| compound | space group | method | remark | calculated VBM–CBM gap [eV] | measured |
|---|---|---|---|---|---|
| Cs2V2O6·H2O | Pbcm | HSE | - | 4.70 | - |
| CsK2AgO | P4/mmm | r²SCAN+rVV10 | - | 0.11 | - |
| Sn(SeO3)2 | R3 | HSE | - | 4.60 | - |
| AuGdO3 | Pbcm | HSE | - | 3.67 | - |
| In(NO3)3 | Cc | HSE | - | 5.30 | - |
| Cl2ErO3RbSe | P2_1/c | HSE | 4f levels left out | 5.95 | - |
| InTe | C2/m | HSE | - | 1.38 | InTe (tetragonal TlSe-type, I4/mcm): band gap = 0.4 eV (77 K, scanning tunnelling spectroscopy) |
| Ca2IrK3O6 | C2/m | r²SCAN | - | 0.45 | - |